1. Ca2Al2S2Se3 (space group P-3m1, No. 164): LDA (remark: without LO-TO splitting) highest-frequency Γ mode without LO–TO splitting 573 cm^-1
2. Y2Co2In (space group Immm, No. 71), using the Y2Ir2In cell parameters: HISS density of states within about 0.2 eV of the Fermi energy 0.437 states/eV per atom, spin polarisation in the vicinity of the Fermi level -29.29 %, highest spin magnetic moment among all atomic sites 1.797 μ_B
3. PbBr3 (space group C2/m, No. 12), +1.12% shear deformation between [100] and [010]: r²SCAN+rVV10 mean NN distance 2.862 Å, d_min(Pb–first shell) 2.980 Å, longest Pb–neighbour distance in the first coordination sphere 3.211 Å
4. B2 PdCu (space group Pm-3m): HSE06 cell volume per atom 13.5 Å³ per atom; vs expt.: volume = 13.34 Å³/atom (diffraction)
5. LuPtP (space group P-6m2, No. 187), using the YPtP cell parameters: r2SCAN wavenumber of the lowest-lying optical phonon at the Brillouin zone centre (negative if imaginary) 42.64 cm^-1
6. Ti3Te (space group Pm-3m, No. 221): r²SCAN+SOC density of states within about 0.2 eV of the Fermi energy 1.231 states/eV per atom
7. Ga7P3As3Sb (space group R3m): r2SCAN (remark: doubtful: the gap is so narrow that the bands may be inverted) electron effective mass 0.08 m_e
8. Au2In2Sb (space group P-3m1, No. 164): r2SCAN a 4.464 Å, lattice constant c 6.984 Å, calculated density 10.27 g/cm³, mean NN distance 2.812 Å
9. KGaSe2 (space group C2/c, No. 15), (001) biaxial strain, ε_∥ = +2.4%, ε_⊥ = 0: r2SCAN calculated band gap 2.96 eV
10. CV2 (space group P-3m1, No. 164), under uniaxial strain of -1.2% in the [11-20] direction: HSE06 calculated band gap 0.00 eV; vs expt.: unstrained VC0.5 (alloy, orthorhombic, Pbcn): band gap = 0 eV (a metal, no gap)
11. LuMo5 (space group P4/mmm, No. 123): LDA+U+SOC density of states within about 0.2 eV of the Fermi energy 0.747 states/eV per atom
12. ZrMoS4 (space group Cm, No. 8): r²SCAN+D3(BJ)-ATM formation energy from the elements -1.23 eV per atom